Benchmark for CaRu2P2 (I4/mmm)

Lattice constant a: measured: 4.046 Å (ThCr2Si2 type) | calculated: DFT (PBEsol) 4.03 Å; r2SCAN meta-GGA 4.046 Å
Lattice constant c: measured: 9.834 Å (powder X-ray diffraction) | calculated: DFT (PBEsol) 9.64 Å; r2SCAN meta-GGA 9.849 Å